Formula	Space group	Case	Method	Remark	Result	experimental value
Sc4RuCo	I422	-	PET-OMat-S (machine-learned potential)	-	elastic stiffness coefficient c$_{44}$ 9.99 GPa; Poisson's ratio (Hill) 0.388; longitudinal acoustic velocity (polycrystalline average) 4.858 km s⁻¹; transverse acoustic velocity v$_T$ in polycrystalline form 2.079 km s⁻¹; θ$_D$ from elastic constants 260.3 K	-
CoAu2CuSn2	Immm	+1.5% uniaxial strain along [100]	hybrid DFT (HSE06)	not the ground state; doubtful	mean atomic volume 18.5 A^3/atom	-
chalcopyrite AgGaSe$_2$	I$\bar{4}$2d, No. 122	at 1.5 GPa	hybrid DFT (HSE06)	-	lattice constant a 5.983 Å; lattice parameter c 10.95 Å; mass density 5.688 g/cm3; average nearest-neighbour interatomic distance 2.467 Å; shortest Ag–neighbor distance in the first coordination shell 2.639 Å; longest Ag bond length in the first coordination shell 2.639 Å	AgGaSe2 (I-42d) at ambient pressure: a = 5.97, c = 10.88 Å (powder XRD); AgGaSe2 (chalcopyrite, I-42d) at ambient pressure: density = 5.84 g/cm³ (X-ray)
RbNaMgCl$_4$	I4mm, No. 107	-	DFT-PBEsol	-	directional harmonic mean hole mass ⟨1/m$_h$*⟩⁻¹ 2.127 m_e	-